CSi7 (P-43m, #215) | GFN1-xTB (tight binding) | volume: 18.9 Å³ per atom
TiCo2Ni (P4/mmm), -0.8% biaxial strain in the (100) plane | EAM (force field) | volume: 12.4 Å³ per atom
LaAsP2 (C2/m, #12), -1.5% equibiaxial strain in (010) | PET-OMat-S (machine-learned potential) | volume: 21.2 Å³ per atom
Cd3Mg4O7 (Imm2), -0.5% uniaxial strain along [010] | PET-OMat-S (machine-learned potential) | volume: 14.1 Å³ per atom
CdHgSSe (Pmm2, #25), +2.4% equibiaxial strain in (001) | MS2 | volume: 27.6 Å³ per atom
BAlPSb (Pmm2, #25) | PBE+D3 | volume: 19.1 Å³ per atom
NiAs-type MoN (P63/mmc, #194), +2.25% equibiaxial strain in (11-20) | DFT-PBEsol | volume: 10.1 Å³ per atom [experiment: unstrained MoN (P63mc): volume = 10.01 Å³/atom (diffraction)]
AlGaPN (Pm, #6) | DFT-PBEsol | volume: 14.9 Å³ per atom
ordered InSe0.75S0.25 (P3m1, #156) | rev-vdW-DF2 | volume: 29.2 Å³ per atom
PtSSe (C2/m, #12), uniaxial [001] strain of -0.5% | PBE+D3(BJ) | volume: 18.8 Å³ per atom
Cd4Mg4Te7Se (P3m1) | DFT-PBEsol | volume: 33.0 Å³ per atom
RhCo (P3m1, #156) | MACE-MPA-0 (machine-learned potential) | volume: 12.9 Å³ per atom
TiSi3C4 (P-4m2, #115), uniaxial [001] strain of +1.2% | MACE-MPA-0 (machine-learned potential) | volume: 11.3 Å³ per atom
2H-GaAs, +2% equibiaxial strain in (10-10) | Tersoff (force field) | volume: 23.2 Å³ per atom [experiment: unstrained GaAs (F-43m): volume = 22.59 Å³/atom (diffraction)]
SrPbZr2O6 (Pmm2, #25), -0.8% equibiaxial strain in (010) | DFT-PBE | volume: 14.6 Å³ per atom
HfZrTi2O8 (Pmmm, #47), -1% equibiaxial strain in (001) | DFT-PBE | volume: 11.7 Å³ per atom
Pb2HfTiO6 (P4/mmm, #123) | DFT-PBEsol | volume: 13.0 Å³ per atom
CdZn3Te4 (P3m1), -2.4% biaxial strain in the (0001) plane | DFT-PBEsol | volume: 28.5 Å³ per atom
Cs2CaV4O12 (P4/mmm, #123) | PBE+U | volume: 18.6 Å³ per atom
ordered GaSe0.625S0.375 (P3m1, #156), -1.5% equibiaxial strain in (0001) | MACE-MPA-0+D3(BJ) (machine-learned potential) | volume: 23.2 Å³ per atom
ordered Ga0.25Al0.75N (P3m1, #156) | DFT (LDA) | volume: 10.6 Å³ per atom
ZrTaW2N4 (P2/m), at 2.5 GPa | DFT-PBE | volume: 10.7 Å³ per atom
Y2PtZn (P4/mmm, #123), -0.5% equibiaxial strain in (001) | DFT-PBEsol | volume: 21.1 Å³ per atom
Sc3AlO6 (Cm, #8), uniaxial [010] strain of +0.8% | PET-OMAD-S (machine-learned potential) | volume: 11.2 Å³ per atom
Fe6PtNi (P4/mmm, #123), uniaxial [100] strain of -1% | DFT-PBEsol | volume: 11.8 Å³ per atom
Zr2Nb4C3N3 (P3m1) | DFT (LDA) | volume: 11.1 Å³ per atom
KNaGeAs2 (Ima2, #46) | PET-OMat-S (machine-learned potential) | volume: 29.3 Å³ per atom
Mg3ZnO4 (C2/m) | rigid-ion Morse (force field) | volume: 9.4 Å³ per atom
Ga3Al3NP5 (Pmm2, #25) | PET-OMAD-S (machine-learned potential) | volume: 18.6 Å³ per atom
CoAl7 (Pmmm, #47), +1% equibiaxial strain in (001) | DFT-PBEsol | volume: 14.9 Å³ per atom
Ce2GaScO6 (P4/mmm, #123), P = 10 GPa | DFT (LDA) | volume: 11.3 Å³ per atom
C40 TaSi2 | DFT-r2SCAN | volume: 14.4 Å³ per atom [experiment: volume = 14.47 Å³/atom (diffraction)]